1. tetragonal ZrMoTe8 (P422): DFT (PBE) (remark: doubtful: it includes the strain energy of another functional's geometry) formation energy -0.3 eV/atom
2. monoclinic BiSbSeTe2 (C2/m), 2D form, thickness 1 layer: PBE+D3 (remark: doubtful: it includes the strain energy of another functional's geometry) formation energy -0.2 eV/atom
3. trigonal ordered HgS0.5Se0.5 (P3m1): DFT (PBE) (remark: doubtful) formation energy -0.2 eV/atom
4. orthorhombic ordered Mg0.5Zn0.5Te (Pmn21): PW91 formation energy -0.6 eV/atom
5. orthorhombic ordered W0.5Mo0.5GeSi (Amm2): MACE-MPA-0 (machine-learned potential) formation energy -0.2 eV/atom
6. monoclinic InGaO3 (C2/m): DFT (PBEsol) formation energy -1.8 eV/atom
7. orthorhombic Co2P (dicobalt phosphide) (Pnma): DFT (PBE) (remark: doubtful: it includes the strain energy of another functional's geometry) formation energy -0.5 eV/atom; vs lab value: formation enthalpy -0.65 eV/atom (298 K)
8. cubic RbBr (rubidium bromide) (Pm-3m): DFT-LDA formation energy -2.0 eV/atom; vs lab value: RbBr (Fm-3m): formation enthalpy -389.2 kJ/mol (298 K)
9. tetragonal zirconium trialuminide: DFT (PBEsol) (remark: doubtful: it includes the strain energy of another functional's geometry) formation energy -0.5 eV/atom; vs lab value: formation enthalpy -206 kJ/mol (at 298 K, by solution calorimetry)
10. vacancy-ordered double perovskite Cs2TeBr6 (Fm-3m): r2SCAN meta-GGA (remark: doubtful: it includes the strain energy of another functional's geometry) formation energy -1.4 eV/atom
11. monoclinic ordered BiSbSe1.5Te1.5 (Cm): DFT (PBE) formation energy -0.2 eV/atom
12. Au2CdHfSn2 (R3m): PET-OMAD-S (machine-learned potential) formation energy -0.3 eV/atom